Cd4Al6O12S (I-43m): theory against experiment

### Lattice constant a
| source | value | notes |
|---|---|---|
| DFT (r2SCAN) | 8.842 Å | calculated |
| DFT-PBE | 8.943 Å | calculated |
| experiment | 8.82 Å | powder |